Computed values

When trigonal Sb4Te5 (P-3m1, no. 164) is calculated with vdW-DF-cx, the cell volume per atom is 31 Å³ per atom. When tetragonal Y2Mg2Ru (I4/mmm, no. 139) is calculated with r2SCAN meta-GGA, the cell volume per atom is 24 Å³ per atom. When α-tin selenide (Pnma, no. 62) is calculated with HSE06 hybrid DFT, the cell volume per atom is 28 Å³ per atom. Measurements on SnSe (Fm-3m) find a volume of 27.27 Å³/atom (diffraction). When rhombohedral NaGaGeAs2 (R3m, no. 160) is calculated with r²SCAN+rVV10, the cell volume per atom is 23 Å³ per atom. We ran HSEsol on cubic mercury sulfide (Pa-3, no. 205) and found that its cell volume per atom is 22 Å³ per atom. In experiments on HgS (F-43m), the volume is 25.05 Å³/atom (diffraction). When tetragonal Na3LaN (P4/nmm, no. 129) is calculated with r2SCAN meta-GGA, the cell volume per atom is 30 Å³ per atom. When monoclinic Sc5GeSe5 (C2/m, no. 12) is calculated with r2SCAN meta-GGA, the cell volume per atom is 22 Å³ per atom. We ran r2SCAN meta-GGA on tetragonal Cd3InSe4 (I-42m, no. 121) and found that its cell volume per atom is 30 Å³ per atom. We ran r2SCAN meta-GGA on GaGe (P-3m1) and found that its cell volume per atom is 24 Å³ per atom. We ran r2SCAN meta-GGA on monoclinic Ag4AsPS6 (Cm, no. 8) and found that its cell volume per atom is 22 Å³ per atom. We ran r2SCAN meta-GGA on SbP (Fm-3m) and found that its cell volume per atom is 22 Å³ per atom. We ran r2SCAN meta-GGA on hexagonal HfRuP (P-62m, no. 189) and found that its cell volume per atom is 15 Å³ per atom. We ran r2SCAN meta-GGA on rhombohedral CaZrSe2 (R-3m, no. 166) and found that its cell volume per atom is 23 Å³ per atom. We ran r2SCAN meta-GGA on orthorhombic CaCoO3 (Pnma, no. 62) and found that its cell volume per atom is 10 Å³ per atom. We ran r²SCAN+rVV10 on orthorhombic CdTe2 (Pnnm, no. 58) and found that its cell volume per atom is 32 Å³ per atom. When monoclinic Na3Li3Lu4O9 (Cm, no. 8) is calculated with HSE06 hybrid DFT, the cell volume per atom is 13 Å³ per atom. When WMoO6 (P-1) is calculated with r²SCAN+U, the cell volume per atom is 13 Å³ per atom. When monoclinic CdAlSiAs3 (P21, no. 4) is calculated with HSEsol, the cell volume per atom is 23 Å³ per atom. When Ge5Te3SeS (R3m) is calculated with r²SCAN+rVV10, the cell volume per atom is 25 Å³ per atom. We ran r²SCAN+rVV10 on monoclinic CuAlGeSiN4 (Pc, no. 7) and found that its cell volume per atom is 10 Å³ per atom. We ran r²SCAN+rVV10 on high-temperature germanium disulfide and found that its cell volume per atom is 26 Å³ per atom. In experiments on GeS2 (P21/c), the volume is 25.78 Å³/atom (diffraction). When LuScPdB3C3Bi (R3) is calculated with r2SCAN meta-GGA, the cell volume per atom is 15 Å³ per atom. When monoclinic ordered Sr0.5Ca0.5V2O4 (C2, no. 5) is calculated with r²SCAN+U, the cell volume per atom is 11 Å³ per atom. We ran HSE06 hybrid DFT on monoclinic yttrium heptatantalate (Pm, no. 6) and found that its cell volume per atom is 13 Å³ per atom.